Computed values

1. Ac<sub>3</sub>Si (actinium silicide) [P6<sub>3</sub>/mmc, no. 194]: PET-OMat-S (machine-learned potential) bulk modulus B 38 GPa
2. TaSbO<sub>5</sub> [Pm, no. 6]: MACE-MPA-0 (machine-learned potential) (remark: doubtful) bulk modulus B 183 GPa
3. CrVP<sub>2</sub> (chromium vanadium phosphide) [P-3m1, no. 164]: PET-OMat-S (machine-learned potential) bulk modulus B 176 GPa
4. NiO (nickel oxide) [R-3m, no. 166]: WC bulk modulus B 217 GPa; vs expt.: bulk modulus = 170.99 GPa (trigonal, single crystal, 296 K, isothermal, Hill average, ultrasonic pulse)
5. CaPbS2 [R-3m]: SevenNet-0 (machine-learned potential) bulk modulus B 54 GPa
6. Zn<sub>4</sub>TeSe<sub>3</sub> [P-43m, no. 215]: PBE bulk modulus B 53 GPa
7. β-CuBr [P6<sub>3</sub>mc, no. 186]: PBE+D3(BJ) bulk modulus B 51 GPa; vs expt.: CuBr (zincblende, F-43m): bulk modulus = 39 GPa
8. WC-type NbN [P-6m2, no. 187]: r2SCAN bulk modulus B 332 GPa; vs expt.: NbN (hexagonal epsilon-NbN, P63/mmc): bulk modulus = 373.3 GPa (ceramic, 300 K, ultrasonic interferometry)